DFT results

We ran MN12-SX on AlPSe4 (I-4) (with the lattice vectors of AlPS4) and found that its theoretical smallest direct gap is 2.539 eV.
When Ag3NbS2TeSe (Cm) (+2% (001) biaxial strain) is calculated with WC, the theoretical smallest direct gap is 1.713 eV.
We ran DSH on InBr (Fm-3m) and found that its theoretical smallest direct gap is 2.106 eV. Measurements on InBr (Cmcm) find a smallest direct gap of 2.33 eV (2 K, polarised reflection).
When ordered NaMgP0.5Sb0.5 (P4mm) is calculated with HSE06, the theoretical smallest direct gap is 1.486 eV.
When Na2TlInF6 (R3) (+3% shear deformation between [0001] and [11-20]) is calculated with CAM-B3LYP, the theoretical smallest direct gap is 8.443 eV.
When Sr2SbSnP (P21/m) is calculated with HISS, the theoretical smallest direct gap is 1.402 eV.
When BiMoN3 (Cmcm) (-1% (001) biaxial strain) is calculated with mBJ, the theoretical smallest direct gap is 1.491 eV.
We ran r2SCAN on InAl5As3Sb3 (P3m1) (-1.5% (11-20) biaxial strain) and found that its theoretical smallest direct gap is 0.756 eV.
We ran HSE06 on SrGeF (R-3m) and found that its theoretical smallest direct gap is 1.116 eV.
We ran RS-DDH on AlBN2 (Pm) (+2% [100] uniaxial strain, lateral dimensions fixed) and found that its theoretical smallest direct gap is 4.891 eV.
We ran HSE06 on ordered Cs0.25Rb0.25K0.5CdAs (C2/m) and found that its theoretical smallest direct gap is 0.500 eV.
We ran revPBE0 on Rb2LiTcO4 (I-4) and found that its theoretical smallest direct gap is 2.846 eV.